Calculated properties

* BaNdGaO₄ (space group P2₁2₁2₁): r²SCAN, of the electrons alone, at long wavelengths index of refraction (n) 2.015, birefringence 0.018
* barium pyroarsenate (space group C2): r²SCAN, of the electrons alone, at long wavelengths index of refraction (n) 1.687, birefringence 0.050
* TlAgHfTe₃ (space group P2₁/m): PBEsol, of the electrons alone, at long wavelengths index of refraction (n) 4.099, birefringence 0.982
* Sr₃As₂O₂Te₄ (space group C2): r²SCAN, of the electrons alone, at long wavelengths index of refraction (n) 3.116, birefringence 1.389
* rhombohedral perovskite mercury titanate (space group R3c): r²SCAN, of the electrons alone, at long wavelengths index of refraction (n) 2.645, birefringence 0.223
* NaCaHF2 (space group R-3m): r²SCAN, of the electrons alone, at long wavelengths index of refraction (n) 1.532, birefringence 0.015
* Na₂Ga₂S₃ (space group C2/m): r²SCAN, of the electrons alone, at long wavelengths index of refraction (n) 2.196, birefringence 0.109
* indium(III) borate (space group R32): r²SCAN, of the electrons alone index of refraction (n) 1.854, birefringence 0.092 [lab value: InBO3 (R-3c): refractive index 1.7756 (at 589.3 nm, along c, minimum-deviation prism)]